First-principles data

According to rev-vdW-DF2, 1T-NbSe2 (P-3m1) has a volume of 21.5 Å³ per atom. When NbSe2 (P-6m2) is measured, the volume is 21.56 Å³/atom (diffraction).
According to DFT-PBEsol, Cu₃AlGa₂Te₆ (Cm, monoclinic) (53% unlike-species pairs, Cm ordering) has a volume of 26.8 Å³ per atom.